DFT results

trigonal Ga5AlSb6 (space group P3m1), pressure: 4.5 GPa / r2SCAN / electron effective mass m* 0.11 mₑ
trigonal Mg3Sb2 (space group P-3m1), -1.5% isotropic strain within the (0001) plane / PBEsol / cell volume per atom 25.2 A^3/atom [lab value: unstrained Mg3Sb2 (P-3m1): volume 26.18 Å³/atom (diffraction)]